LiEu2(CN2)I3 (Fd-3m): calculated and measured properties

Volume
- calculated, DFT-r2SCAN: 24.36 Å³/atom
- lab: 24.11 Å³/atom (293 K, diffraction)